Computed values

r²SCAN run on HfTa2B2C2 (space group #187) finished: net magnetization = 0.00 Bohr magnetons per atom
r2SCAN+rVV10 run on rutile manganese(IV) oxide finished: shear modulus μ = 109 GPa, modulus of elasticity in tension = 288 GPa
r²SCAN run on TlGdSe2 (space group #227) finished: maximum on-site magnetic moment = 6.99 Bohr magnetons, J_s = 0.00 T, lowest energy among non-FM spin configurations, referenced to FM = -3 meV per magnetic atom
r²SCAN run on iron monosilicide (FeSi) (space group #62), (010) surface plane finished: vacuum work function = 4.50 eV
G0W0 with spin-orbit coupling run on SnTaO4 (space group #15) finished: calculated energy gap = 3.96 eV
r²SCAN run on ScMnP (space group #62) finished: maximum on-site magnetic moment = 3.23 Bohr magnetons, J_s = 0.75 T, absolute value of the spin polarization at E_F = 87 %, lowest energy among non-FM spin configurations, referenced to FM = 17 meV per magnetic atom
HSE run on Nb5V7O30 (space group P2) finished: calculated energy gap = 3.07 eV
r2SCAN+rVV10 run on Ge31TcTe32 (space group #160) finished: ρ_calc = 6.19 g cm⁻³, E_hull (compound itself excluded from the hull) = 62 meV per atom, crystal binding energy relative to isolated atoms = 3.34 eV atom⁻¹, density of states at the Fermi level = 0.00 per eV per atom
RPBE run on Pd27Te5(110) surface (space group #216) finished: E_ad of O using RPBE = 1.39 eV, CO adsorption energy (RPBE) = -1.66 eV, difference in adsorption energy (O minus CO) calculated with the RPBE functional = 3.05 eV
r²SCAN run on trimolybdenum heptaantimonide (Mo3Sb7) (space group #229) finished: calculated energy gap = 0.00 eV
HSE run on SnF2·H2O (space group #8) finished: calculated lowest direct bandgap = 4.91 eV
r2SCAN+rVV10 run on CsTi6Sb8 (space group P6/mmm) finished: shear modulus μ = 24 GPa, modulus of elasticity in tension = 60 GPa
the study of doping limits (r2SCAN, against HSE06's band edges) run on LiCuGaAlS4 (space group #82) finished: lowest Fermi level attainable by p-type doping, referenced to the VBM = 0.19 eV, E_C − E_F at the n-type doping limit = 1.32 eV
r²SCAN run on Zr4Co4Si7 (space group #139), elements: metals finished: minimum site-exchange energy of two unlike atoms = 1.86 eV
HSEsol run on CsKLi4Se2S (space group #129) finished: mean atomic volume = 22.1 Å^3/atom
GGA-PBEsol run on TiTaIr3Pt3 (space group #166) finished: bulk modulus = 313 GPa
RPBE run on Ti4Ge4AsTe3(001) surface (space group #99), slab: large finished: E_ad of Cl using RPBE = -0.21 eV
r²SCAN run on BiMg2TaO6(11-20) surface (space group #146) finished: surface energy σ = 1.11 J/m2
r²SCAN run on CuSc5O8(100) surface (space group #216) finished: surface energy σ = 0.77 J/m2
r²SCAN run on AgNb2O6 (space group #60) finished: maximum on-site magnetic moment = 0.48 Bohr magnetons, J_s = 0.00 T, lowest energy among non-FM spin configurations, referenced to FM = -7 meV per magnetic atom
G0W0@r2SCAN run on GaPHCl (space group #164) finished: calculated G₀W₀ gap = 3.65 eV
r2SCAN+U run on Cs2TiCl4 (space group #62) finished: bulk modulus = 10 GPa
r²SCAN run on Ti3Sn7O20 (space group #65) finished: net magnetization = 0.00 Bohr magnetons per atom
r²SCAN run on tantalum metal (Ta) (space group #191) (remark: the magnetic order is undecided) finished: net magnetization = 0.03 Bohr magnetons per atom
r²SCAN run on YHf2Ta6N10 (space group #6) finished: formation energy = -1.43 eV atom⁻¹
DD-r2SCANH with r2SCAN's spin-orbit coupling run on La9Ta2PoO21 (space group #1) finished: calculated energy gap = 2.70 eV
r²SCAN run on HfTi12 (space group #176) finished: net magnetization = 0.00 Bohr magnetons per atom
HSE run on ScHf6N9 (space group #162) finished: calculated energy gap = 2.38 eV
r²SCAN run on palladium monoselenide (PdSe) (space group #84), (101) surface plane finished: surface energy σ = 0.77 J/m2
r2SCAN+U+rVV10 run on KNiP3O9 (space group #146) finished: mean atomic volume = 14.4 Å^3/atom [experiment: volume = 14.58 Å³/atom (diffraction)]
r²SCAN run on SrIr4PbGe2Si2 (space group #123) finished: ρ_calc = 11.50 g cm⁻³, crystal binding energy relative to isolated atoms = 5.56 eV atom⁻¹, density of states at the Fermi level = 0.244 per eV per atom
r²SCAN run on Ag4FeIr3(SO4)8 (space group C2/m) (remark: the magnetic order is undecided) finished: net magnetization = 0.10 Bohr magnetons per atom